{"compound": "monoclinic Al9Rh2", "space_group": "P21/c, monoclinic", "lab value": "volume = 16.11 Å³/atom (diffraction)", "method": "DFT (r2SCAN)", "average volume per atom [Å^3/atom]": 15.9}
{"compound": "benitoite-type BaO9Si3Zr", "method": "DFT (r2SCAN)", "average volume per atom [Å^3/atom]": 14.3}
{"compound": "orthorhombic La3SiSn", "space_group": "Cmmm, orthorhombic", "method": "r²SCAN+rVV10", "average volume per atom [Å^3/atom]": 30.8}
{"compound": "trigonal Bi2Li3Y", "space_group": "P-3m1, trigonal", "method": "rev-vdW-DF2", "average volume per atom [Å^3/atom]": 22.4}